## zinc telluride (ZnTe) (space group R3m, rhombohedral)
CHGNet 0.3.0 (machine-learned potential) results
volume: 29.7 Å³/atom
experiment: ZnTe (F-43m): volume = 28.22 Å³/atom (diffraction)

## NbSn2S2Se4 (space group P3m1, trigonal)
r²SCAN+rVV10 results
remark: doubtful: it includes the strain energy of another functional's geometry
formation energy: -0.45 eV/atom

## TaNi7 (space group Fm-3m)
MACE-MPA-0 (machine-learned potential) results
longitudinal speed of sound in a polycrystal: 5.562 km/s
transverse speed of sound in a polycrystal: 2.815 km/s
elastic Debye temperature: 413.3 K

## Mg2ZrPbO6 (space group R3)
SCAN results
remark: doubtful
hole mass (harmonic mean over directions): 2.076 m_e

## MgPb4Zn2Te7 (space group Imm2), on the lattice of MgCd4Zn2Te7
HSE06 hybrid DFT results
calculated smallest direct gap: 0.772 eV

## Ag5SnSb (space group P4/mmm, tetragonal)
DFT (PBEsol) results
volume: 20.1 Å³/atom

## Al4B2N2As3P (space group P1, triclinic), P = 5 GPa
r2SCAN meta-GGA results
volume: 14.3 Å³/atom

## InAlS3 (space group R3c), +2% biaxial strain in the (0001) plane, other dimensions held
MACE-MPA-0 (machine-learned potential) results
energy relative to the unstrained cell: 9.611 meV/atom
mean in-plane stress, positive in tension: 3.690 GPa

## Rb3TaSeTe3 (space group R3m, rhombohedral)
r2SCAN meta-GGA results
elastic constant C44: 5.22 GPa

## CsRbNiC2 (space group P-6m2, hexagonal), lattice parameters set to CsRbPtC2 values
DFT-LDA results
calculated band gap: 0.91 eV

## ordered GeSe0.25Te0.75 (space group Pm, monoclinic), -1.6% axial strain in the [100] direction
r²SCAN+rVV10 results
calculated band gap: 0.39 eV

## Ni2Ge (space group P63/mmc), -0.8% uniaxial strain along [11-20]
r2SCAN meta-GGA results
lattice constant c: 5.035 Å
density: 9.151 g/cm³
mean distance to the nearest neighbour: 2.368 Å
shortest distance from Ge to its first shell of neighbours: 2.293 Å
longest distance from Ge to its first shell of neighbours: 2.650 Å
mean transverse strain: 0.333 %
experiment: unstrained Ni2Ge (B8_1, P63/mmc): a = 3.934, c = 5.056 Å

## CoGa2O6 (space group Pnnm, orthorhombic), antiferromagnetic order between adjacent (001) planes
optB88-vdW results
remark: doubtful: it includes the strain energy of another functional's geometry
energy relative to the ferromagnetic start: 84.98 meV per Co atom

## scandium disilicide (ScSi2) (space group Cmcm, orthorhombic)
sX-LDA results
calculated band gap: 0.00 eV

## Pt5Cu (space group P-62m, hexagonal), +5.4% [0001]/[1-100] shear strain
MEAM (force field) results
energy relative to the unstrained cell: 7.208 meV/atom
shear stress: 2.908 GPa

## V8Ta (space group I4/mmm), -0.75% biaxial strain in the (001) plane
MACE-MPA-0 (machine-learned potential) results
energy relative to the unstrained cell: 1.243 meV/atom
mean in-plane stress, positive in tension: -1.920 GPa

## C28F14S2 (space group P-1, triclinic)
vdW-DF3-opt1 results
remark: doubtful: it includes the strain energy of another functional's geometry
formation energy: -0.50 eV/atom

## chrysene (C18H12)
HSE06+D3 results
lattice constant a: 22.54 Å
lattice constant b: 6.057 Å
lattice constant c: 8.396 Å
density: 1.331 g/cm³
mean distance to the nearest neighbour: 1.147 Å
β of the conventional cell: 96.14 °
experiment: b = 6.196 Å (X-ray diffraction, on the paper's own axes)

## HfSe3 (space group P21/m), +0.75% uniaxial strain along [010]
mBEEF results
calculated smallest direct gap: 1.097 eV

## TiMoMn4 (space group F-43m, cubic), (001) in-plane biaxial strain of -0.8%
r2SCAN meta-GGA results
remark: doubtful: the average over energy may be far from the value at the Fermi level itself, and can even change the other way
density of states within about 0.2 eV of the Fermi level: 1.439 states/eV per atom

## Mg2Cd4Se5S (space group P1, triclinic)
r2SCAN meta-GGA results
hole mass (harmonic mean over directions): 0.375 m_e

## Mg2ZnCdO4 (space group C2/m, monoclinic)
vdW-DF2 results
volume: 11.3 Å³/atom

## Sb4SSeTe4 (space group Cm)
rVV10 results
volume: 31.5 Å³/atom

## PbSn4S5 (space group R-3m, rhombohedral), -1.2% axial strain in the [0001] direction
DFT (PBEsol) results
mean transverse strain: 0.425 %